optB88-vdW predicts that MnCuZn$_{6}$ (P4/mmm, tetragonal) has an average DOS within approximately ±0.2 eV of the Fermi level of 0.334 states/eV per atom, a spin polarisation in the vicinity of the Fermi level of -23.13 % and a largest single-site spin moment (m$_{max}$) of 2.923 μB. r²SCAN+SOC gives Mg$_{2}$Hg$_{3}$Se$_{3}$Te$_{2}$ (R3m, rhombohedral) a computed band-gap energy of 0.00 eV. PET-MAD-S 1.6+D3(BJ) (machine-learned potential) predicts that Cd2HgZnTe4 (P3m1) has a lowest zone-centre optic mode frequency (negative when imaginary) of 19.24 cm⁻¹, a mean phonon thermal conductivity κ$_{ph}$ at a temperature of 300 K of 1.764 W/(m K), a κ$_{lat}$ ⊥ c at 300 K of 2.015 W/(m K), a c-axis phonon thermal conductivity κ$_{ph}$ at T = 300 K of 1.263 W/(m K) and an isotropic average of the lattice thermal conductivity tensor at 300 K in the absence of isotopic disorder of 1.781 W/(m K). MS-B86bl gives La$_{3}$C$_{2}$ (P$\bar{3}$m1, trigonal) a formation energy per atom of -0.14 eV atom⁻¹. r²SCAN predicts that Pb$_{3}$SnS$_{4}$ (R$\bar{3}$m, rhombohedral) (pressure: 4 GPa) has a dilatation ΔV/V of -5.944 %. rSCAN predicts that IrRh$_{2}$Al$_{4}$ (Cmmm, orthorhombic) has an average DOS within approximately ±0.2 eV of the Fermi level of 0.353 states/eV per atom. MACE-MPA-0 (machine-learned potential) gives HfTiNbSn (P4mm, tetragonal) an elastic modulus C$_{44}$ of 61.70 GPa, a Poisson's ratio (Voigt–Reuss–Hill average) of 0.350, a longitudinal sound speed in the polycrystalline material of 4.403 km/s, a transverse acoustic velocity v$_{T}$ in polycrystalline form of 2.114 km/s and a Debye temperature (elastic) of 262.3 K. PET-MAD-S 1.6 (machine-learned potential) gives Ruddlesden-Popper rubidium tetrachlorocadmate a cell volume per atom of 31.5 Å3/atom. As measured, unstrained Co (P63/mmc) has a band gap of 0 eV (a metal, no gap). PBEsol predicts that alpha-cobalt metal (P6$_{3}$/mmc, hexagonal) (+1% strain applied along the [1$\bar{1}$00] axis) has a computed band-gap energy of 0.00 eV. PBEsol predicts that Sn$_{5}$Si$_{3}$C$_{2}$ (R3m, rhombohedral) has an average DOS within approximately ±0.2 eV of the Fermi level of 0.475 states/eV per atom. PBEsol predicts that Ba2RhVO6 (Fm-3m) has an arithmetic mean of the Voigt and Reuss shear moduli of 92.63 GPa, a Young's modulus (Voigt–Reuss–Hill average) of 238.1 GPa, an elastic modulus C$_{11}$ of 295.9 GPa, an elastic modulus C$_{12}$ of 128.8 GPa and an elastic modulus C$_{44}$ of 99.27 GPa. MACE-MPA-0 (machine-learned potential) predicts that VPd2Zn (Fmmm) has a formation energy per atom of -0.32 eV atom⁻¹. In the lab, unstrained ScCuO2 (3-layer polytype, R-3m) shows an optical gap of 3.88 eV (powder, UV-vis absorption spectra). DD-r²SCANH predicts that 2H-ScCuO2 (P63/mmc) (-1% uniaxial strain along [0001]) has a computed min. direct gap of 4.153 eV. PBEsol gives Ga$_{3}$AlPAs$_{3}$ (P3m1, trigonal) (-2% (0001) biaxial strain) a computed min. direct gap of 1.002 eV. r²SCAN gives Hg$_{3}$Zn$_{4}$Te$_{7}$ (I$\bar{4}$m2, tetragonal) a computed min. direct gap of 0.614 eV. SevenNet-0 (machine-learned potential) gives TaGa$_{2}$Al$_{3}$ (P$\bar{4}$m2, tetragonal) a formation energy per atom of -0.18 eV atom⁻¹.